DFT (PBEsol) gives MnPd2Sn in Fm-3m a net magnetic moment of 1.03 μB per atom. When it is measured, the saturation moment per atom is 1.058 μB (saturation magnetisation).
HSE06 hybrid DFT predicts that intermetallic MnCu₅ in Cmmm, No. 65 has a net magnetic moment of 0.75 μB per atom.
HSEsol predicts that the manganese rhenium boride MnReB₈ in P2/m, No. 10 has a net magnetic moment of 0.09 μB per atom.
PBEsol+SOC gives CeRu2As2 in I4/mmm a net magnetic moment of 0.09 μB per atom. In the lab, it shows a saturation moment per atom of 0.234 μB (powder, in a saturating field, along c, 2 K, high-field magnetisation along the easy axis).
r2SCAN meta-GGA predicts that FeTeCl₇ in P1, No. 1 (4 GPa) has a net magnetic moment of 0.56 μB per atom.
r2SCAN meta-GGA predicts that C₈H₃₂B₆CrO₂ in P2₁/c, No. 14 (remark: not the ground state; doubtful: the run may have ended in a false, metastable or unconverged electronic or spin state) has a net magnetic moment of 0.04 μB per atom.
r2SCAN+rVV10 predicts that the iron ruthenium silicide FeRu₅Si₄ in P4/mmm, No. 123 (remark: not the ground state) has a net magnetic moment of 0.43 μB per atom.
WC gives intermetallic Fe₃Ni in P2/m, No. 10 (uniaxial strain ∥ [100]: +2%) a net magnetic moment of 2.03 μB per atom.
PBEsol+SOC predicts that intermetallic MnFeCoNi in I4̄m2, No. 119 has a net magnetic moment of 1.00 μB per atom. In experiments on MnFeCoNi (fcc, Fm-3m), the saturation moment per atom is 0.19 μB (as-cast, not at 0 K).
vdW-DF-cx predicts that Co4Ni in Immm (+2% biaxial strain in the (100) plane, other dimensions held) has a net magnetic moment of 1.42 μB per atom.
DFT-LDA predicts that the manganese selenide Mn₃Se₄ in P6₃/m, No. 176 has a net magnetic moment of 1.16 μB per atom.
BEEF-vdW gives intermetallic FePd₄Ni₄ in I4/mmm, No. 139 (under biaxial strain of +1.5% in the (110) plane) a net magnetic moment of 0.78 μB per atom.
LMBJ gives the radium vanadium fluoride RaVF₆ in R3̄m, No. 166 a net magnetic moment of 0.12 μB per atom.
r2SCAN meta-GGA predicts that the strontium manganese nitride Sr₃MnN₃ in P6₃/m, No. 176 has a net magnetic moment of 0.20 μB per atom.
DFT (PBEsol) predicts that Pt6NiBi in P4/mmm has a net magnetic moment of 0.16 μB per atom.
MGGAC gives intermetallic Fe₅PtCoNi₃ in P4mm, No. 99 (under biaxial strain of +1.6% in the (001) plane) a net magnetic moment of 1.92 μB per atom.